Calculated properties

PBE+D4 gives C14 CdCu2 a cell volume per atom of 14 A^3/atom. DFT-PBEsol gives NbTaO5 (space group No. 1) a ΔE_mix vs. Cm Ta2O5 and Cm Nb2O5 of 4.617 meV atom⁻¹. DFT-PBE gives Zn substituting for In in HgIn (space group R-3m) (12.5% Zn) an a-axis lattice constant of 3.582 Å, a c-axis lattice parameter of 14.29 Å, an average distance from the dopant site to its 6 nearest neighbors of 3.038 Å and a change in cell volume per atom of -3.198 %. DFT-PBE predicts that Cs2AgF4 (space group I4/mmm) has an a-axis lattice constant of 4.540 Å, a c-axis lattice parameter of 14.81 Å, a volumetric mass density of 4.891 g/cm^3, an avg. NN distance rNN of 2.470 Å and a min. internuclear distance of 2.214 Å. In the lab, Cs2AgF4 (I4/mmm) shows a = 4.59, c = 14.213 Å (295 K, neutron powder diffraction). SevenNet-l3i5 (machine-learned potential) gives Ga5N2PAs2 (space group No. 8) an E_f of -0.2 eV per atom. PET-OMAD-S (machine-learned potential) predicts that N substituting for C (site 1 of 2) in 4H-SiC (space group P63mc) (1 in 16) has a substitution energy of -1.4 eV. DFT-PBEsol predicts that SnGe3Te4(010) (space group No. 8) (d_slab = 10.6 Å) has an EA of 4.2 eV. DFT-PBE gives ScGa3Al2N6 (space group P3m1) a bulk elastic modulus of 170 GPa. DFT-PBEsol gives In2CuAuO4(010) (space group No. 12) (d_slab = 6.6 Å) an EA of 4.5 eV. rev-vdW-DF2 predicts that a neutral S-on-Se antisite (site 3 of 3) in W2SSe3 (space group P3m1) (24-atom cell) has a calculated max. energy gap near EF of 0.811 eV and a calculated E_LUMO − E_HOMO of 0.811 eV. DFT-r2SCAN predicts that Si7C (space group No. 215) has a density of states within about 0.4 eV of the Fermi energy of 0.050 states/eV per atom. DFT-PBE gives a (0001) surface slab of SnMgO3 (roughly 10 Å in thickness, outermost Mg sites occupied by Ca) an ionisation energy of 3.6 eV. DFT-r2SCAN predicts that a neutral O interstitial in Rh (space group P63/mmc) (36-atom cell) has a density of states within about 0.4 eV of the Fermi energy of 1.367 states/eV per atom. DFT-r2SCAN predicts that Ni2IrCoSi8 (space group No. 166) has a cell volume per atom of 13 A^3/atom. DFT-PBE gives the neutral Ge vacancy (site 2 of 2) in G-phase Ni16Ti6Ge7 (calculated in a cell of 29 atoms) a density of states within about 0.4 eV of the Fermi energy of 0.748 states/eV per atom. DFT-PBEsol predicts that Ti2SiGe(010) (space group No. 65) (d_slab = 6.5 Å) has a work function of 3.7 eV.